DFT results

When BaYTeSeH in Pmmm, No. 47 is calculated with hybrid DFT (HSE06), the cell volume per atom is 28.9 A^3/atom.

When alpha-CaF2 is calculated with DFT (PBEsol), the cell volume per atom is 13.3 A^3/atom. In experiments on it, the volume is 13.59 Å³/atom (298 K, diffraction).

We ran CHGNet 0.3.0 (machine-learned potential) on FeB in Pnma, No. 62 and found that its cell volume per atom is 8.0 A^3/atom. In experiments on FeB (Pnma), the volume is 8.23 Å³/atom (300 K, diffraction).

When ordered ZrSe0.75S0.25 in I4mm, No. 107 is calculated with GFN1-xTB (tight binding) (remark: doubtful: it relaxed to a cell whose proportions differ from the given one's by over 8%), the cell volume per atom is 21.5 A^3/atom.